## ordered HgS$_{0.75}$Se$_{0.25}$ [P3m1]
r²SCAN results
remark: without LO-TO splitting
maximum zone-center phonon frequency (no LO-TO splitting): 274 cm⁻¹

## CdMnSe$_{2}$ [Cm], +1.6% biaxial strain in the (010) plane, other dimensions held
DFT-LDA results
remark: doubtful
harmonic mean of the directional hole effective masses: 1.000 m₀

## NbSnS$_{2}$Se$_{2}$ [P2/m], -0.8% biaxial strain in the (100) plane
DFT-LDA results
remark: doubtful
ΔE vs. the undeformed cell: 0.802 meV per atom

## Ge$_{2}$SiN$_{4}$ [Cc], -1% biaxial strain in the (001) plane
PBE+D3(BJ) results
computed minimum direct band gap: 2.694 eV

## MnAs (manganese arsenide) [P6$_{3}$/mmc], started as P63/mmc
DFT-LDA results
E$_{form}$: -0.17 eV/atom
experiment: formation enthalpy -14 kcal/mol (298 K)

## Sr2La2V4O11 [P1]
PBE+U results
E$_{form}$: -3.01 eV/atom

## Cd3ZnO4 [Cm]
DFT-LDA results
E$_{form}$: -1.31 eV/atom

## ordered Sn$_{0.5}$Si$_{0.5}$O$_{2}$ [P2$_{1}$/c], on the lattice of SnGeO4
GGA-PBE results
computed minimum direct band gap: 0.928 eV

## VN (vanadium nitride) [P6$_{3}$/mmc]
rSCAN results
electronic DOS g(E$_{F}$): 0.548 states/eV per atom
average Fermi velocity: 2.442 10⁵ m/s
total energy with respect to the NaCl-type structure: -75.33 meV per atom

## LuScTi$_{2}$O$_{7}$ [C2]
HSE results
computed band-gap energy: 5.41 eV

## CsGeFI$_{2}$ [P4/mmm]
PET-MAD-S 1.6 (machine-learned potential) results
isotropic shear modulus μ (Hill approximation): 14.53 GPa
Hill-averaged Young's modulus: 36.88 GPa
C$_{11}$: 51.67 GPa
C$_{12}$: 6.70 GPa
C$_{13}$: 13.89 GPa
C$_{33}$: 72.85 GPa

## MoSTe [R3m], -2.4% biaxial strain in the (0001) plane, other dimensions held
r2SCAN+D3(BJ) results
ΔE vs. the undeformed cell: 18.36 meV per atom
mean in-plane stress σ$_{∥}$ (positive = tensile): -5.875 GPa

## MgZn$_{2}$O$_{3}$ [I-4m2], -0.5% biaxial strain in the (100) plane
GGA-PBEsol results
c-axis length: 13.46 Å
mass per unit volume: 4.769 g/cm3
mean nearest-neighbor separation: 1.968 Å
d$_{min}$(Zn–first shell): 1.973 Å
maximum first-shell bond length around zinc: 1.977 Å
out-of-plane strain ε$_{⊥}$ for the (100) orientation: 0.472 %

## α-zirconium monosilicide, -1.5% biaxial strain in the (010) plane
GGA-PBE results
D(E) averaged from about 0.2 eV below to about 0.2 eV above E$_{F}$: 0.254 states/eV per atom
ΔE vs. the undeformed cell: 6.982 meV per atom
mean in-plane stress σ$_{∥}$ (positive = tensile): -4.345 GPa

## PbCdSe$_{2}$ [R-3m]
GGA-PBEsol results
average volume per atom: 25.3 A^3/atom

## SiO$_{2}$ (silica) [C222$_{1}$], -2% biaxial strain in the (001) plane
r²SCAN results
lattice constant a: 4.844 Å
b lattice parameter: 8.668 Å
c-axis length: 8.209 Å
mass per unit volume: 2.316 g/cm3
mean nearest-neighbor separation: 1.607 Å
d$_{min}$(O–first shell): 1.602 Å
experiment: SiO2 (C2221): a = 5.034, b = 8.755, c = 8.212 Å (diffraction, on the paper's own axes); unstrained SiO2 (α-tridymite, C2221): density 2.26 g/cm³